Simulation summary

compound  space group  theory  result  experiment
orthorhombic ordered In₀.₇₅Al₀.₂₅P₀.₇₅As₀.₂₅  Pmm2, no. 25  HSE  crystallographic density D_x 4.491 g/cc; mean nearest-neighbor separation 2.505 Å; lattice parameter along the a axis 4.122 Å; b lattice parameter 4.136 Å; lattice parameter c 11.70 Å; mean In-site bond distance (CN = 4) 2.560 Å  -
orthorhombic ordered YP₀.₇₅Sb₀.₂₅  Cmmm, no. 65  r²SCAN  crystallographic density D_x 4.811 g/cc; mean nearest-neighbor separation 2.867 Å; lattice parameter along the a axis 8.252 Å; b lattice parameter 11.64 Å; lattice parameter c 4.098 Å; mean P-site bond distance (CN = 6) 2.881 Å  -
trigonal cesium hafnium bromide  P3̄m1, no. 164  r²SCAN  crystallographic density D_x 4.697 g/cc; mean nearest-neighbor separation 2.889 Å; lattice parameter along the a axis 7.672 Å; lattice parameter c 6.406 Å; shortest distance between hafnium and a neighbouring atom 2.617 Å  -
rhombohedral LaYSiSe  R3m, no. 160  r²SCAN  crystallographic density D_x 5.073 g/cc; mean nearest-neighbor separation 2.960 Å; lattice parameter along the a axis 4.248 Å; lattice parameter c 21.04 Å; mean Si-site bond distance (CN = 6) 2.961 Å  -
monoclinic CaPb₄Se₂S₃  C2/m, no. 12  r²SCAN  crystallographic density D_x 6.856 g/cc; mean nearest-neighbor separation 2.927 Å; lattice parameter along the a axis 13.43 Å; b lattice parameter 6.021 Å; lattice parameter c 9.502 Å; conventional-cell β 134.9 degrees  -
orthorhombic ordered Cd₀.₅Hg₀.₂₅Zn₀.₂₅Te₀.₅Se₀.₂₅S₀.₂₅  Pmm2, no. 25  HSE  crystallographic density D_x 6.028 g/cc; mean nearest-neighbor separation 2.596 Å; lattice parameter along the a axis 4.339 Å; b lattice parameter 8.816 Å; lattice parameter c 6.172 Å; average distance between Se and its 4 nearest neighbours 2.683 Å  -
monoclinic ordered MoSi₀.₅Ge₁.₅  C2, no. 5  r²SCAN  crystallographic density D_x 8.215 g/cc; mean nearest-neighbor separation 2.568 Å; lattice parameter along the a axis 4.743 Å; b lattice parameter 8.568 Å; lattice parameter c 4.957 Å; conventional-cell β 118.5 degrees  -
Ba2Ga2Al2Se7S  Cm  r²SCAN  crystallographic density D_x 4.322 g/cc; mean nearest-neighbor separation 2.513 Å; lattice parameter along the a axis 11.44 Å; b lattice parameter 11.42 Å; lattice parameter c 6.195 Å; conventional-cell β 90.48 degrees  -
YPd2Al3  P6/mmm  r²SCAN  crystallographic density D_x 6.069 g/cc; mean nearest-neighbor separation 2.691 Å; lattice parameter along the a axis 5.364 Å; lattice parameter c 4.201 Å; mean Pd-site bond distance (CN = 6) 2.610 Å  -
hexagonal Zr₃CuPd₂Al₃  P6̄2m, no. 189  r²SCAN  crystallographic density D_x 6.721 g/cc; mean nearest-neighbor separation 2.654 Å; lattice parameter along the a axis 7.073 Å; lattice parameter c 3.599 Å; mean Cu-site bond distance (CN = 9) 2.613 Å  -
orthorhombic Nb₅In₃  Cmmm, no. 65  r²SCAN  crystallographic density D_x 8.790 g/cc; mean nearest-neighbor separation 2.914 Å; lattice parameter along the a axis 8.985 Å; b lattice parameter 9.001 Å; lattice parameter c 3.780 Å; mean Nb-site bond distance (CN = 12) 3.013 Å  -
InGaAl2Sb2As2  Cm  GGA-PBEsol  crystallographic density D_x 6.038 g/cc; mean nearest-neighbor separation 2.706 Å; lattice parameter along the a axis 13.36 Å; b lattice parameter 3.787 Å; lattice parameter c 7.057 Å; conventional-cell β 103.3 degrees  -
Zr2CuAl2  P4/mbm  r²SCAN  crystallographic density D_x 5.513 g/cc; mean nearest-neighbor separation 2.608 Å; lattice parameter along the a axis 6.435 Å; lattice parameter c 4.363 Å; mean Cu-site bond distance (CN = 4) 2.479 Å  -
rhombohedral ordered In₀.₈Ga₀.₂As₀.₈Sb₀.₂  R3m, no. 160  r²SCAN  crystallographic density D_x 5.506 g/cc; mean nearest-neighbor separation 2.610 Å; lattice parameter along the a axis 4.323 Å; lattice parameter c 53.12 Å; mean As-site bond distance (CN = 4) 2.624 Å  -
MoWC2  P63/mmc  r²SCAN  crystallographic density D_x 12.08 g/cc; mean nearest-neighbor separation 2.196 Å; lattice parameter along the a axis 2.913 Å; lattice parameter c 11.36 Å; mean W-site bond distance (CN = 6) 2.212 Å  a = 2.907, c = 11.372 Å (hexagonal P6_3/mmc, ceramic, X-ray diffraction)
trigonal ordered Mg₀.₁₂₅Zn₀.₈₇₅S  P3m1, no. 156  r²SCAN  crystallographic density D_x 3.838 g/cc; mean nearest-neighbor separation 2.340 Å; lattice parameter along the a axis 7.666 Å; lattice parameter c 6.277 Å; average distance between S and its 4 nearest neighbours 2.350 Å  -
monoclinic Sr₂PdPtH₈  C2/m, no. 12  r²SCAN  crystallographic density D_x 5.439 g/cc; mean nearest-neighbor separation 1.808 Å; lattice parameter along the a axis 8.222 Å; b lattice parameter 4.982 Å; lattice parameter c 8.226 Å; conventional-cell β 118.5 degrees  -
orthorhombic LiCuIn₂Te₂Se₂  Fmm2, no. 42  HSE  crystallographic density D_x 5.207 g/cc; mean nearest-neighbor separation 2.557 Å; lattice parameter along the a axis 8.498 Å; b lattice parameter 8.760 Å; lattice parameter c 12.22 Å; average distance between Te and its 4 nearest neighbours 2.721 Å  -
cubic K₃TaS₄  I4̄3m, no. 217  r²SCAN  crystallographic density D_x 3.030 g/cc; mean nearest-neighbor separation 2.617 Å; lattice parameter along the a axis 7.761 Å; mean K-site bond distance (CN = 4) 3.169 Å  -
rhombohedral RbTlTe  R3m, no. 160  r²SCAN  crystallographic density D_x 5.256 g/cc; mean nearest-neighbor separation 3.342 Å; lattice parameter along the a axis 4.973 Å; lattice parameter c 18.48 Å; mean Te-site bond distance (CN = 6) 3.407 Å  -
monoclinic Rh₃AgGa₂  P2/m, no. 10  r²SCAN  crystallographic density D_x 10.85 g/cc; mean nearest-neighbor separation 2.577 Å; lattice parameter along the a axis 4.396 Å; b lattice parameter 2.990 Å; lattice parameter c 6.833 Å; conventional-cell β 108.7 degrees  -
tetragonal ordered In₀.₅Ga₀.₁₂₅Al₀.₃₇₅P  P4̄m2, no. 115  r²SCAN  crystallographic density D_x 3.879 g/cc; mean nearest-neighbor separation 2.426 Å; lattice parameter along the a axis 4.014 Å; lattice parameter c 22.78 Å; mean P-site bond distance (CN = 4) 2.463 Å  -
tetragonal HfNb₂N  P4/nmm, no. 129  r²SCAN  crystallographic density D_x 10.41 g/cc; mean nearest-neighbor separation 2.327 Å; lattice parameter along the a axis 3.277 Å; lattice parameter c 11.24 Å; average distance from the Nb site to its first coordination shell 2.753 Å  -
hexagonal yttrium scandate  P6₃/mmc, no. 194  r²SCAN  crystallographic density D_x 4.471 g/cc; mean nearest-neighbor separation 2.104 Å; lattice parameter along the a axis 3.565 Å; lattice parameter c 12.27 Å; shortest distance between scandium and a neighbouring atom 2.055 Å  YScO3 (perovskite, Pnma): density = 4.931 g/cm³ (from unit-cell volume)